crystal & space group & expt. & functional & result \\
\hline
magnesium thioaluminate & I4̄, #82 & MgAl2S4 (Pnma): band gap 4.33 eV (single crystal, 13 K, optical absorption) & DFT-HSE06 & computed bandgap energy 4.44 eV \\
C15H13Br4NO4 & P-1 & - & r2SCAN+rVV10 & minimum carbon–hydrogen bond distance d_min 1.08 angstrom; minimum carbon–oxygen bond distance d_min 1.22 angstrom; minimum carbon–nitrogen bond distance d_min 1.31 angstrom; distance between nearest carbon atoms 1.38 angstrom; minimum carbon–bromine bond distance d_min 1.88 angstrom \\
HfRu₆Al₅ & Immm, #71 & - & DFT-r2SCAN & L* value 65; a* (CIELAB colour) 3; CIE b* -5; metric chroma C*ab 6 \\
Ti₄O & Pmmm, #47 & - & DFT-r2SCAN & optical dielectric constant (real part, 633 nm) 2.6; ε2 at 633 nm 28 \\
RuPt & R3̄m, #166 & - & DFT-r2SCAN & enthalpy of formation -0.01 eV atom⁻¹ \\
TiPdIn₂ & Cmcm, #63 & - & DFT-r2SCAN & electronic density of states at the Fermi level N(EF) 0.36 per eV per atom \\
Yb2Cu3(TeO3)4Cl4 & P-1 & - & r2SCAN+rVV10 & net spin moment 0.00 μB/atom \\
PtSe₂F & P1̄, #2 & - & r2SCAN+rVV10 shifted to the HSE06 gap & computed absorption onset energy minus bandgap 0.65 eV; E_onset (direct absorption, α = 10/μm) 1.92 eV; α at 589 nm (direct transitions only) 22 per μm; limiting efficiency of a 0.5-micrometre-thick solar cell based on the direct absorption spectrum 12.8 % \\
K₂BaAm₂O₇ & I4/mmm, #139 & - & DFT-r2SCAN & enthalpy of formation -2.55 eV atom⁻¹ \\
AuAsO₃ & C2/m, #12 & - & DFT-r2SCAN & interband ε2 at 3 eV 0.45; interband ε2 at 5 eV 4.2 \\
CdBiSb & C2/m & - & r2SCAN+rVV10 & Vzz at the Cd nucleus 9.53 ×10²¹ V/m²; cadmium electric field gradient (EFG) asymmetry parameter 0.37; Vzz at the Bi nucleus 18.7 ×10²¹ V/m²; bismuth electric field gradient (EFG) asymmetry parameter 0.47; Bi NQCC (absolute value) 191 MHz; highest Bi NQR frequency 31.2 MHz \\
Tl₂Cu₃(SeO₃)₆ & P1̄, #2 & - & DFT-r2SCAN & electron band mass 6.40 mₑ \\